{"formula": "cubic ScN", "xc": "WC", "cell volume per atom [Å³ per atom]": 11, "expt.": "volume = 10.94 Å³/atom (diffraction)"}
{"formula": "SnCl4", "sg": "I4/mmm", "xc": "HSE06@PBE", "calculated E_gap [eV]": 2.3}
{"formula": "rock-salt BaS", "sg": "#225", "case": "under an applied pressure of 4 GPa", "xc": "rSCAN", "cell volume per atom [Å³ per atom]": 31, "expt.": "BaS (Fm-3m) at ambient pressure: volume = 32.58 Å³/atom (diffraction)"}
{"formula": "MgO", "case": "(001) in-plane biaxial strain of -1.5%", "xc": "PBEsol", "calculated E_g (direct) [eV]": 4.796, "expt.": "unstrained MgO (Fm-3m): band gap = 7.8 eV (direct)"}
{"formula": "Fe", "sg": "#225", "xc": "PBE", "remark": "doubtful", "calculated E_gap [eV]": 0.0, "expt.": "Fe (Im-3m): band gap = 0 eV (a metal, no gap)"}
{"formula": "AlAu2Ti", "sg": "#225", "xc": "PET-OMAD-S (machine-learned potential)", "polycrystalline shear modulus in the Voigt-Reuss-Hill approximation [GPa]": 27.93, "Hill-averaged Young's modulus [GPa]": 78.66, "elastic stiffness coefficient c11 [GPa]": 154.6, "elastic stiffness coefficient c12 [GPa]": 137.2, "elastic stiffness coefficient c44 [GPa]": 57.66, "Poisson's ratio (Hill)": 0.408}
{"formula": "ordered MoAs0.5P0.5", "sg": "#187", "xc": "r2SCAN", "lowest optical phonon frequency at Γ (imaginary shown as negative) [cm⁻¹]": 191.9, "phonon-limited basal-plane resistivity at 300 K [μΩ·cm]": 15.60, "c-axis ρ_e-ph at 300 K [μΩ·cm]": 10.60, "electron-phonon mass enhancement parameter λ": 0.285, "electronic mean free path at T = 300 K [nm]": 8.947}
{"formula": "TiAgRhRu", "sg": "#216", "xc": "PBEsol", "elastic stiffness coefficient c44 [GPa]": 84.48, "Poisson's ratio (Hill)": 0.420}
{"formula": "HfNi2Ga", "sg": "Fm-3m", "xc": "PET-OMAD-S (machine-learned potential)", "cell volume per atom [Å³ per atom]": 14, "expt.": "volume = 13.81 Å³/atom (diffraction)"}
{"formula": "CuPt", "sg": "#187", "case": "keeping the AlCu lattice", "xc": "r2SCAN", "ρλ along the c-axis [10⁻¹⁶ Ω m²]": 18.66}
{"formula": "NbRhCo2", "sg": "P4/mmm", "xc": "MACE-MPA-0 (machine-learned potential)", "polycrystalline shear modulus in the Voigt-Reuss-Hill approximation [GPa]": 112.0, "Hill-averaged Young's modulus [GPa]": 291.9, "elastic stiffness coefficient c11 [GPa]": 373.8, "elastic stiffness coefficient c12 [GPa]": 207.6, "elastic stiffness coefficient c13 [GPa]": 189.9, "elastic stiffness coefficient c33 [GPa]": 316.2}
{"formula": "CaLi2GeO4", "sg": "#121", "xc": "MACE-MPA-0 (machine-learned potential)", "enthalpy of formation [eV per atom]": -2.4}